DFT results

Compound	Symmetry	System	Method	Remark	Calculated band gap [eV]	experiment
Lu1.75Gd0.25O3	Ia-3	configurationally random alloy	HSE06	-	5.32	-
PaGa2PbBr8	P2/m	-	r2SCAN+rVV10	-	1.15	-
CdSe0.375Te0.625	P63mc	random alloy	HSE06	-	1.45	-
Mn3N	Amm2	-	r²SCAN	-	0.00	-
Sr0.7Ca1.3CuO3	Immm	configurationally random alloy	HSE06	-	3.22	-
Al0.933Ru0.067P	F-43m	random alloy	HSE06	-	0.98	-
WO3	P4/nmm	-	r²SCAN	-	0.94	WO3 (phase not stated): band gap = 2.7 eV (indirect, approximate)
Cu3AsS4	I-42m	-	r²SCAN	-	0.00	band gap = 1.2 eV
CsCl-type ZnMn	-	-	r²SCAN	-	0.00	-
Cu2SiSe1.125S1.875	Cc	random alloy	HSE06	-	1.99	-
Cd0.367Mg0.633CN2	R-3m	configurationally random alloy	HSE06	-	4.22	-
MoP2O8	P-3m1	-	r2SCAN+rVV10	-	1.39	-
NiBa	R-3m	-	r2SCAN+rVV10	-	0.00	-
Sc2Te0.312S2.688	Fddd	random alloy	HSE06	-	1.50	-
LaV0.875Sc0.125O3	P2_1/c	configurationally random alloy	HSE06	-	2.68	-
Hg0.257Cd0.743Te	F-43m	configurationally random alloy	HSE06	-	1.10	-
SrTeO3	P2_1/c	-	r²SCAN	-	4.13	-
BiFe0.625Al0.375O3	R3c	configurationally random alloy	HSE06	-	3.37	-
PtSr6N	C2/m	-	r2SCAN+rVV10	-	0.00	-
CuAgF3	P-1	-	r²SCAN	-	1.34	-
Zn0.625Mg0.375Al2O4	Fd-3m	configurationally random alloy	HSE06	-	6.34	-
MoS1.879Te0.121	R3m	configurationally random alloy	HSE06	-	1.45	-
Zr0.75Ti0.25O2	P21/c	random alloy	HSE06	-	4.44	-
Zn0.5Mg0.5GeAs2	I-42d	configurationally random alloy	HSE06	-	1.22	-
Ba2Y0.5Tm0.5RuO6	Fm-3m	configurationally random alloy	HSE06	4f levels left out	2.19	-
Cd0.25Zn0.75Se	P6_3mc	configurationally random alloy	HSE06	-	2.20	Cd0.25Zn0.75Se (alloy, F-43m): band gap = 2.46 eV (film, 15 K, photoluminescence)
Ag0.1Cu0.9AlO2	R-3m	configurationally random alloy	HSE06	-	3.36	-
CuAl0.625Ga0.375Te2	I-42d	configurationally random alloy	HSE06	-	1.80	-
Co12P7	P-6	-	r²SCAN	-	0.00	-
GeS	Cmcm	-	r2SCAN+rVV10	-	0.51	GeS (orthorhombic layered, Pnma): band gap = 1.69 eV (80 K, optical absorption)
Cu2Cd0.2Zn0.8GeTe4	I-42m	random alloy	HSE06	-	0.44	-
TaSeS	P-3m1	-	r2SCAN+rVV10	-	0.00	band gap = 0 eV (1T, a metal, no gap)